Simulation summary

orthorhombic TiW₄ (Fmmm, no. 69), +0.8% biaxial strain in the (001) plane | DFT (PBEsol) | calculated band gap: 0.0 eV
hexagonal BSbO₄ (P6₄22, no. 181) | DFT (PBE) | formation energy: -1.5 eV per atom
monoclinic MgFe₃Si₂O₈ (C2/m, no. 12) | PBE+U | magnetization M: 0.0 μB/atom
orthorhombic ZnHgSeTe (Pmm2, no. 25), +0.5% biaxial strain in the (100) plane | PBE+D3 | cell volume per atom: 29 Å³/atom
Ba2ZrSnO6 (P4/mmm) | DFT (PBE) | Voigt–Reuss–Hill shear modulus: 90.53 GPa | VRH-averaged elastic modulus E: 224.1 GPa | C11: 267.6 GPa | C12: 77.79 GPa | C13: 79.62 GPa
rhombohedral SnGeHfZrO₆ (R3m, no. 160) | MACE-MPA-0 (machine-learned potential) (remark: without LO-TO splitting) | ω_max(Γ): 741 1/cm
epsilon-FeSi (P213) | DFT (PBEsol) (remark: without LO-TO splitting) | ω_max(Γ): 481 1/cm; vs lab value: highest zone-centre phonon = 436 cm⁻¹ (cubic B20, Raman scattering)
orthorhombic Be₃ZnO₄ (Amm2, no. 38), +1.5% uniaxial strain along [010] | GW (G₀W₀@PBE) | calculated direct band gap: 5.859 eV